First-principles data

When monoclinic Sn$_{3}$Ge$_{4}$C$_{3}$ (Cm, #8) is calculated with MACE-MPA-0 (machine-learned potential), the volume is 18.6 Å³/atom. We ran DFT (r2SCAN) on AlGa5As4Sb2 (P1) and found that its volume is 24.7 Å³/atom. We ran SevenNet-0 (machine-learned potential) on LaNi2SiGe (I4mm) and found that its volume is 16.9 Å³/atom. We ran MACE-MPA-0 (machine-learned potential) on orthorhombic KCsNO$_{8}$Br (F222, #22) and found that its volume is 19.1 Å³/atom. We ran DFT (PBEsol) on rhombohedral BiVNa$_{2}$O$_{6}$ (R3, #146) and found that its volume is 12.9 Å³/atom. When NaCO2 (P21/c) is calculated with DFT (PBEsol), the volume is 11.9 Å³/atom. When it is measured, the volume is 11.92 Å³/atom (295 K, diffraction). We ran MACE-MPA-0 (machine-learned potential) on monoclinic InNa$_{5}$Se$_{4}$ (P2$_{1}$/m, #11) and found that its volume is 27.1 Å³/atom. When tetragonal GaAlP$_{2}$ (P-4m2, #115) is calculated with revPBE, the volume is 21.5 Å³/atom. We ran DFT (PBEsol) on rock-salt bismuth monoselenide and found that its volume is 27.8 Å³/atom. When BiSe (Fm-3m) is measured, the volume is 26.87 Å³/atom (diffraction). We ran DFT (PBEsol) on CaC2-type barium peroxide and found that its volume is 16.3 Å³/atom. As measured, BaO2 (I4/mmm) has a volume of 16.52 Å³/atom (diffraction). When monoclinic Ga$_{2}$CO (Cm, #8) is calculated with PBE+D3(BJ), the volume is 12.6 Å³/atom. When rhombohedral Sc$_{2}$SeTe$_{2}$ (R-3m, #166) is calculated with PBE+D3(BJ), the volume is 25.9 Å³/atom. When rhombohedral BST50 (R3m, #160) is calculated with WC, the volume is 12.3 Å³/atom. We ran PET-OMat-S (machine-learned potential) on hexagonal Ga$_{2}$AlMn$_{6}$MgAs$_{3}$ (P-6m2, #187) and found that its volume is 14.3 Å³/atom. We ran DFT (PBEsol) on tetragonal ScGe$_{2}$TaO$_{8}$ (I-4, #82) and found that its volume is 10.0 Å³/atom. When hexagonal NbTaC$_{2}$ (P-6m2, #187) is calculated with MACE-MPA-0 (machine-learned potential), the volume is 11.7 Å³/atom. We ran DFT (PBEsol) on Au (Fm-3m) and found that its volume is 17.0 Å³/atom. In the lab, it shows a volume of 16.96 Å³/atom (diffraction). When cubic aluminum phosphide is calculated with DFT (PBEsol), the volume is 20.5 Å³/atom. When rock-salt LaSb (Fm-3m) is calculated with DFT (PBEsol), the volume is 33.6 Å³/atom. In experiments on it, the volume is 34.35 Å³/atom (diffraction). When CuAu-ordered Ga$_{2}$AsP is calculated with PBE+D3(BJ), the volume is 21.9 Å³/atom. When In6P4SbAs (C222) is calculated with PET-OMAD-S (machine-learned potential), the volume is 27.2 Å³/atom. We ran PET-OMat-S (machine-learned potential) on monoclinic Cd$_{5}$MgTe$_{5}$Se (Cm, #8) and found that its volume is 34.8 Å³/atom. When monoclinic Zn$_{6}$Eu$_{3}$As$_{4}$P$_{2}$ (C2/m, #12) is calculated with MACE-MPA-0 (machine-learned potential), the volume is 21.4 Å³/atom. When Al2SbP (Cm) is calculated with DFT (PBE), the volume is 25.1 Å³/atom.